With SCAN, we obtain for B2PN [R3m, #160] a calculated E_g (direct) of 1.656 eV.
With rev-vdW-DF2, we obtain for hafnium diselenide [R-3m, #166] (biaxially strained by +3% in the (0001) plane, cell otherwise fixed) a calculated E_g (direct) of 1.466 eV. When unstrained HfSe2 (1T, P-3m1) is measured, the smallest direct gap is 2.02 eV (reflectivity).
With HSE, we obtain for MgCd4S5 [I-4m2] a calculated E_g (direct) of 2.445 eV.
With HSE, we obtain for Ba3Sb2O8 [R-3m, #166] a calculated E_g (direct) of 4.666 eV.
Calculations on SnGeSi6 [Pmm2, #25] (shear strain of +4.5% between the [010] and [001] directions) with HSE yield a calculated E_g (direct) of 0.781 eV, a total energy per atom referenced to zero strain of 9.726 meV per atom and a τ of 3.145 GPa.
With HSE, we obtain for vacancy-ordered double perovskite rubidium hexachlorostannate a calculated E_g (direct) of 3.888 eV. Measurements on it find an optical gap of 4.42 eV (powder, diffuse reflectance).
With r²SCAN, we obtain for Ba2SrAs2 [P-3m1, #164] (biaxially strained by +1.5% in the (0001) plane, cell otherwise fixed) a calculated E_g (direct) of 0.935 eV.
Calculations on strontium tellurate [R-3m, #166] with B1WC yield a calculated E_g (direct) of 2.541 eV.
Calculations on Sc2Se3 [Immm] with HSE yield a calculated E_g (direct) of 2.212 eV. When Sc2Se3 (Fddd) is measured, the band gap is 2.13 eV.
Calculations on NaLuPo2 [R-3m, #166] (uniaxially strained by +0.8% along [11-20]) with DD-PBE0 yield a calculated E_g (direct) of 1.970 eV.
With B1WC, we obtain for Zn4SSe3 [Cm, #8] (biaxially strained by -0.5% in the (001) plane) a calculated E_g (direct) of 2.384 eV.
Calculations on SnInAsSe [P3m1, #156] with rev-vdW-DF2 yield a calculated E_g (direct) of 0.333 eV.
With evGW0@r2SCAN, we obtain for K2Na2GeO4 [C2/m, #12] a calculated E_g (direct) of 2.374 eV.
Calculations on 2H-SnS2 [P-3m1] with DFT-LDA yield a calculated E_g (direct) of 1.600 eV. When SnS2 (P-3m1) is measured, the smallest direct gap is 2.88 eV (CdI2 type (C6), direct transition, optical absorption).
Calculations on Mg6SeTe5 [R3, #146] with rev-vdW-DF2 yield a calculated E_g (direct) of 2.233 eV.
Calculations on MgZn3S2Te2 [R3m] with HSE yield a calculated E_g (direct) of 1.415 eV.
Calculations on Ca4Cd2SbAsBi2 [Cm, #8] (in the unit cell of Ca4Zn2SbAsBi2) with evGW0@r2SCAN yield a calculated E_g (direct) of 1.026 eV.
With B1WC, we obtain for Ba3O2Te [P-3m1] a calculated E_g (direct) of 1.998 eV.
With ωB97X, we obtain for lanthanum lutetium oxide [Pnma, #62] (biaxially strained by +1% in the (001) plane) a calculated E_g (direct) of 11.38 eV. Measurements on LaLuO3 (Pnma) find an optical gap of 5.6 eV (at an unstated temperature, on a single crystal).
With r²SCAN, we obtain for AlB2N3 [P-4m2, #115] (at 1.5 GPa) a calculated E_g (direct) of 3.924 eV.
With DD-r2SCANH, we obtain for Ag3CuCl4 [I-42m] (+2.4% biaxial strain in the (100) plane) a calculated E_g (direct) of 3.081 eV.
Calculations on strontium trisulfide [Aea2, #41] with DD-RSH-CAM yield a calculated E_g (direct) of 2.688 eV.
Calculations on InAl3P4 [R3m, #160] with GW (G0W0 from PBEsol) yield a calculated E_g (direct) of 2.740 eV.
With HSE, we obtain for Ba5Te3SSe [Cm] (+3.6% shear strain between [001] and [010]) a calculated E_g (direct) of 2.689 eV, a total energy per atom referenced to zero strain of 4.183 meV per atom and a τ of 0.933 GPa.